Within vdW-DF-cx, NdCsTe₂ (P6₃/mmc, no. 194) is found to have an energy of formation of -1.40 eV per atom.

The (010) facet of Au₂Cu₆Pd₄Y (Cm, no. 8) was studied in r2SCAN, where its work function equals 4.42 eV.

The (0001) facet of Zr₁₆Ca₃SrC₁₂N₈ (R3̄m, no. 166) was studied in r2SCAN, where its work function equals 2.68 eV.

Within r2SCAN, the (100) facet of Ni₃Sc (Cmcm, no. 63) is found to have a surface energy of 2.06 J/m².

Hf₃Sr₂N₅ (P2₁/m, no. 11) was studied in r2SCAN, where its bulk modulus equals 155 GPa.

Within r2SCAN, the (100) facet of Ta₄Mg₃O₁₂F₂ (P2₁/c, no. 14) is found to have a surface energy of 1.27 J/m².

Sn₂ZnCdAs₄ (I4̄, no. 82) was studied in G₀W₀@r2SCAN (with r2SCAN's spin-orbit coupling added), where its calculated least direct gap by G0W0 with spin-orbit coupling equals 0.29 eV and its calculated excess of the least direct gap over the band gap by G0W0 with spin-orbit coupling equals 0.00 eV.

CdHg₃K₄Rb₄Te₄ (P4mm, no. 99) was studied in r2SCAN+rVV10, where its density equals 4.90 g/cm³, its energy above competing phases equals 69 meV/atom and its cohesive energy equals 2.14 eV/atom.

The (114) facet of ordered Ba₀.₂Sr₀.₈Te (I4/mmm, no. 139) was studied in r2SCAN+rVV10, where its surface energy equals 0.54 J/m².

Within r2SCAN+rVV10, the (110) surface of Ag3SbTe4 (C2/m) is found to have a surface energy of 0.47 J/m².

Within r2SCAN+rVV10, SnRh₂As (Pmn2₁, no. 31) is found to have a shear modulus of 66 GPa and a Young's modulus of 174 GPa.

Within r2SCAN+rVV10, the V_Te× defect in InBa₄As₃Te (Pbam, no. 55) (Te-rich) is found to have a defect formation energy of 4.30 eV.

Within r2SCAN, ZnBi₂O₄ (P4₂/mbc, no. 135) is found to have a density of 8.03 g/cm³, an energy above competing phases of 49 meV/atom and a cohesive energy of 3.82 eV/atom.

Zn₂MgO₃ (Cc, no. 9) was studied in HSE06, where its calculated least direct gap equals 3.34 eV, its density equals 4.73 g/cm³ and its energy above competing phases equals 25 meV/atom. When Zn2MgO3 (alloy, P63mc) is measured, the band gap is 3.99 eV (film, optical transmission).

Within r2SCAN, Bi₂YLu (R3̄m, no. 166) is found to have a net moment of 0.00 μB per atom.

Within r2SCAN+rVV10, Th4Si3Bi (R-3m) is found to have a density of 8.74 g/cm³, an energy above competing phases of 5 meV/atom, a cohesive energy of 6.06 eV/atom and a states at Fermi level of 0.26 per eV per atom.

ZnTi₅Sb₃ (P6₃/mcm, no. 193) was studied in r2SCAN+rVV10, where its density equals 7.06 g/cm³, its energy above competing phases equals -55 meV/atom, its cohesive energy equals 4.46 eV/atom and its states at Fermi level equals 0.45 per eV per atom.

Ti5MoGa3 (P63/mcm) was studied in r2SCAN, where its volume equals 15.8 Å³ per atom.

InCaRb₂OF₅ (I4mm, no. 107) was studied in r2SCAN, where its net moment equals 0.00 μB per atom.

Within r2SCAN+rVV10, Pb11GdSbTe17 (P1) is found to have a density of 7.83 g/cm³, an energy above competing phases of 104 meV/atom and a cohesive energy of 3.18 eV/atom.

Within an estimate of Ce³⁺'s light (r2SCAN+U ΔSCF and a learned potential's force constants, scaled to measurement), Rb2GdScO4 (P2/c) is found to have an estimated energy of Ce³⁺'s 5d-4f emission of 1.71 eV.

Within r2SCAN, RuNiP (F4̄3m, no. 216) is found to have a density of 8.29 g/cm³, an energy above competing phases of -76 meV/atom, a cohesive energy of 5.37 eV/atom and a states at Fermi level of 0.42 per eV per atom.

Al₃Be₂Zn₂Li₃S₁₀ (I4̄2d, no. 122) was studied in G0W0 with spin-orbit coupling, where its calculated band gap equals 5.14 eV.

Within r2SCAN+rVV10, Al₂CuAgTe₄ (I4̄, no. 82) is found to have a density of 5.34 g/cm³, an energy above competing phases of 7 meV/atom and a cohesive energy of 3.49 eV/atom.